Simulation summary

Task: estimate the SevenNet-l3i5 (machine-learned potential) result for CoAgBi4 (space group P2_1/c, No. 14).
Answer: incompressibility 48 GPa

Task: estimate the GGA-PBEsol result for SnSi11 (space group P3m1, No. 156).
Answer: incompressibility 86 GPa

Q: What does PET-MAD-S 1.6 (machine-learned potential) give for Ga3AlP3Sb (space group Amm2)?
A: The incompressibility is 69 GPa.

Task: estimate the PET-MAD-S 1.6 (machine-learned potential) result for KClF2 (space group R-3m, No. 166).
Answer: incompressibility 28 GPa

Task: estimate the PET-OMAD-S+D3(BJ) (machine-learned potential) result for AsGa2AlN4 (space group Pm, No. 6).
Answer: incompressibility 148 GPa

Q: What does PBE+D3(BJ) give for CaCdCl4 (space group P2/m, No. 10)?
A: The incompressibility is 18 GPa.

Task: estimate the GGA-PBEsol result for BaPbSn2O6 (space group Pmm2, No. 25).
Answer: incompressibility 140 GPa

Q: What does PET-OMAD-S (machine-learned potential) give for CaAl2 (space group I4/mmm, No. 139)?
A: The incompressibility is 44 GPa.
Experimentally, CaAl2 (Fd-3m) has a bulk modulus of 47 GPa.

Task: estimate the SevenNet-0 (machine-learned potential) result for cubic perovskite ScLaO3.
Answer: incompressibility 162 GPa

Q: What does SevenNet-0 (machine-learned potential) give for Ba2ZnB6O12 (space group R-3)?
A: The incompressibility is 57 GPa.

Task: estimate the GGA-PBEsol result for TlAlPAs (space group R3m, No. 160).
Answer: incompressibility 63 GPa

Q: What does GGA-PBE give for wurtzite ZnS (space group P6_3mc, No. 186)?
A: The incompressibility is 70 GPa.
When ZnS (P63mc) is measured, the bulk modulus is 76 GPa (single crystal).

Q: What does PET-OMAD-S (machine-learned potential) give for Mg2InVO6 (space group Cc, No. 9)?
A: The incompressibility is 101 GPa.

Task: estimate the MACE-MPA-0 (machine-learned potential) result for MnHg2Ga2 (space group Fmmm, No. 69) (remark: not the ground state).
Answer: incompressibility 49 GPa

Task: estimate the LAK result for rock-salt TiN (space group Fm-3m).
Answer: incompressibility 277 GPa
Measurements on it find a bulk modulus of 318 GPa (rock-salt).

Q: What does PET-OMAD-S (machine-learned potential) give for Hf2TiCN2 (space group Imm2, No. 44)?
A: The incompressibility is 239 GPa.